Calculated properties

Crystal  Space group  System  Method  Remark  Result  lab value
Sn₄TiS₄Se₆  P3m1, no. 156  +1.5% biaxial strain in the (0001) plane  HSE06+D3(BJ)  -  atomic volume 23.2 Å^3/atom  -
2H-ScCuO₂  -  +2% uniaxial strain along [0001], other dimensions held  DFT-PBEsol  -  total (electronic + ionic) dielectric constant 14.2  -
ZrSe₂  P6₃mc, no. 186  on the lattice of TiSe2  DFT (LDA)  -  DOS within ~0.2 eV of EF 0.257 states/eV per atom  -
Pt₃CuAl₂  P3m1, no. 156  -  DFT-r2SCAN  -  calculated energy band gap 0.00 eV  -
Sc2RuIr  Cmmm  -  DFT (LDA)  -  DOS within ~0.4 eV of EF 0.549 states/eV per atom  -
BaSe₃  P4/mbm, no. 127  -  DFT-HSE06  -  calculated energy band gap 1.64 eV  BaSe3 (P-421m): band gap 1.6 eV (powder, optical absorption edge)
C54 TiSi2  Fddd  -2.4% uniaxial strain along [100]  AM05  -  atomic volume 13.5 Å^3/atom  unstrained TiSi2 (Fddd): volume 14.14 Å³/atom (diffraction)
BaCuInSn  R3m, no. 160  on the lattice of BaPdInSn  DFT-HSE06  -  DOS within ~0.2 eV of EF 0.400 states/eV per atom; avg. Fermi velocity vF 4.047 10⁵ m/s  -
ZnHfN2  P3m1  -  HISS  -  atomic volume 12.0 Å^3/atom  -
SrBaAgBi  F4̄3m, no. 216  -  DFT-r2SCAN  without LO-TO splitting  highest optical phonon frequency at Γ 98 1/cm  -
cubic CaF₂  -  +1% uniaxial strain along [110]  DFT-r2SCAN  -  mass density 3.210 g/cm³; ⟨dNN⟩ 2.350 Å; minimum first-shell distance around Ca 2.350 Å; longest center-to-vertex distance in the Ca coordination polyhedron 2.367 Å; average strain perpendicular to the loading direction -0.302 %  unstrained CaF2 (fluorite, Fm-3m): density 3.2 g/cm³
Al2PSb  R3m  at 2 GPa  PBEsol on HSE06 bands + SOC  doubtful: the k-mesh, or the interpolation on it, may be too coarse  300 K hole mobility μp, avg. over crystal directions 697.0 cm2/V·s; hole mobility perpendicular to the c axis at 300 K 974.8 cm2/V·s; c-axis μp at 300 K 141.4 cm2/V·s  -